Computed values

compound & space group & system & functional & cell volume per atom [Å3/atom] & experiment \\
\hline
CoFeSi & Imm2 & - & DFT-r2SCAN & 10.7 & - \\
SrCo2AsN & Cmcm & - & DFT-r2SCAN & 14.8 & - \\
In$_{2}$IrLi & Cmcm & - & DFT-r2SCAN & 19.9 & In2IrLi (Fm-3m): volume 16.88 Å³/atom (diffraction) \\
WCu$_{3}$Ba$_{4}$O$_{12}$ & R$\bar{3}$m & - & DFT-r2SCAN & 13.3 & - \\
marcasite-type FeP2 & Pnnm & - & DFT-r2SCAN & 12.6 & - \\
LiSn & P2/m & - & DFT-PBE & 20.9 & volume 20.53 Å³/atom (diffraction) \\
KB$_{2}$AsO$_{6}$ & P1 & spin-restricted & DFT-r2SCAN & 11.9 & - \\
Mg(ClO$_{2}$)$_{2}$·6H$_{2}$O & P4$_{2}$/nmc & - & r²SCAN+rVV10 & 10.6 & - \\
AlPdReTi & F$\bar{4}$3m & - & DFT-r2SCAN & 14.6 & - \\
RuLi$_{2}$SbO$_{6}$ & Pnn2 & - & DFT-r2SCAN & 10.6 & - \\
Hf$_{3}$Te$_{2}$S$_{2}$Br$_{4}$ & P2/m & - & r²SCAN+rVV10 & 28.9 & - \\
TaOs3 & P63/mmc & - & DFT-PBE & 15.2 & - \\